DFT results

trigonal tellurium (0001), 9.9 Å thick layer by GGA-PBE → surface energy γ 0.32 J/m²
CoWP [Pnma] by GGA-PBE → density of states within about 0.4 eV of the Fermi energy 0.639 states/eV per atom
BaThBr6 [Pmma], neutral copper interstitial defect (Cu_i), 32 atoms per supercell, pure elements as reference by rVV10 (remark: doubtful: this method may have relaxed the cell to another structure than the given one) → defect formation enthalpy ΔH_f 2.03 eV
CrSiTe3 [R-3], sheet, 2 layers by HSE (remark: doubtful: the step to a band edge, which was taken from another method's bands, may not hold here) → theoretical band gap 1.05 eV [observed: bulk CrSiTe3 (layered rhombohedral R-3): band gap = 0.4 eV (single crystal, 300 K, UV-visible absorption)]
Mg4Zn3CdTe8 [R3m] by PET-OMat-S (machine-learned potential) → K_0 36 GPa
HfSnS2Se2 [Pm] by PET-OMAD-S+D3(BJ) (machine-learned potential) (remark: without LO-TO splitting) → highest phonon wavenumber at q = 0 (without LO–TO splitting) 315 cm-1
Ta2NbVC2 [P3m1] by GGA-PBE → cell parameter a 3.080 Å, c lattice constant 19.42 Å
NaCuO2 [C2/m], F substituting for O, 25% F by GGA-PBE (remark: doubtful) → cell parameter a 6.556 Å, change in cell volume per atom 2.519 %
zinc-blende ZnSe [F-43m], (110) surface, 10.0 Å film by revPBE+D3(BJ) → theoretical direct band gap 1.954 eV [observed: bulk ZnSe (zincblende, F-43m): band gap = 2.7 eV (298 K)]
Pb5Sn2S4Se3 [C2] by GGA-PBEsol → cell parameter a 7.267 Å, lattice constant b 29.43 Å, c lattice constant 4.194 Å
TiNbO4 [Cmmm], (100) surface, 9.9 Å film by optB86b-vdW+U (remark: doubtful: it includes the strain energy of another functional's geometry) → surface energy γ 1.20 J/m²
TaW (010) [Cmmm], 4.6 Å thick layer by WC (remark: doubtful: it includes the strain energy of another functional's geometry) → surface energy γ 2.97 J/m²